InAlO$_{3}$ [No. 194]
functional: evGW0
computed band gap: 5.06 eV

Li2CaGeO4 [I-42m]
functional: HSE06
computed band gap: 6.21 eV

Sc$_{3}$In$_{2}$Te$_{6}$ [No. 12]
functional: r²SCAN
computed band gap: 0.00 eV

GaAlN2 [Pmc21]
functional: HSE06
computed band gap: 4.38 eV

VO (vanadium monoxide) [No. 59]
functional: HSE06
computed band gap: 3.23 eV

PrInTe$_{2}$ [No. 166]
functional: HSE06
remark: 4f levels left out
computed band gap: 0.14 eV

NdNiAl$_{4}$ [No. 63]
functional: r²SCAN
remark: 4f levels left out
computed band gap: 0.00 eV

As$_{2}$Te$_{2}$Se [No. 166]
functional: HSE06
computed band gap: 0.88 eV
measured: As2Te2Se (amorphous): optical gap = 0.89 eV (optical absorption edge)

K$_{4}$BeAs$_{2}$ [No. 166]
functional: HSE06
computed band gap: 1.61 eV

Bi2Sn2Te5 [P-3m1]
functional: HSE06 with spin-orbit coupling
computed band gap: 0.00 eV

GdBiO$_{3}$ [No. 62]
functional: HSE06
computed band gap: 3.87 eV
measured: GdBiO3 (fluorite-type cubic, Fm-3m): band gap = 2.25 eV (powder, UV-Vis diffuse reflectance)

PdV$_{2}$O$_{6}$ [No. 15]
functional: HSE06
computed band gap: 2.30 eV

SbAsS3 [Pnma]
functional: G0W0 with spin-orbit coupling
computed band gap: 1.41 eV
measured: SbAsS3 (amorphous): optical gap = 1.93 eV (film, 298 K, indirect allowed Tauc fit, as-prepared, optical transmission)

SbSiTe3 [R-3]
functional: evGW0
computed band gap: 1.06 eV
measured: band gap = 0.6 eV (powder, optical absorption edge)

Ba4OF6 [P42/nmc]
functional: HSE06
computed band gap: 5.08 eV

MgAl$_{2}$SnN$_{4}$ [No. 121]
functional: G0W0 with spin-orbit coupling
computed band gap: 3.83 eV

Rb$_{2}$AgVCl$_{6}$ [No. 87]
functional: HSE06
computed band gap: 3.02 eV

ordered Hg$_{0.5}$Cd$_{0.5}$Te$_{0.5}$S$_{0.5}$ [No. 160]
functional: r²SCAN+rVV10
remark: without spin-orbit coupling
computed band gap: 0.00 eV

monoclinic SrBiO$_{3}$
functional: DD-r²SCANH with spin-orbit coupling
computed band gap: 1.31 eV

Ba3(PO4)2 [R-3m]
functional: HSE06
computed band gap: 7.07 eV

Ag$_{4}$HfTe$_{4}$ [No. 121]
functional: HSE06
computed band gap: 2.29 eV

Li$_{3}$Sc(BO$_{3}$)$_{2}$ [No. 14]
functional: HSE06
computed band gap: 6.70 eV

BeSnP$_{2}$ [No. 122]
functional: G0W0 with spin-orbit coupling
computed band gap: 1.79 eV

BaCdOSe [No. 63]
functional: HSE06
computed band gap: 2.18 eV

spinel ZFO [No. 227]
functional: HSE06
computed band gap: 3.28 eV
measured: band gap = 1.96 eV

Au$_{3}$AsTe$_{4}$ [No. 31]
functional: r²SCAN+rVV10
computed band gap: 0.00 eV

ThRu$_{2}$ [No. 227]
functional: r²SCAN
computed band gap: 0.00 eV
measured: band gap = 0 eV (a metal, no gap)

CrP3O9 [Cc]
functional: HSE06
computed band gap: 5.14 eV

Li$_{3}$BN$_{2}$ (lithium nitridoborate) [No. 141]
functional: HSE06
computed band gap: 4.51 eV

Na3Sc(BO3)2 [P21/c]
functional: HSE06
computed band gap: 5.56 eV

AlGeS [No. 63]
functional: r²SCAN
computed band gap: 0.49 eV

TlAg2GaSe4 [I-4]
functional: HSE06+D3
computed band gap: 0.75 eV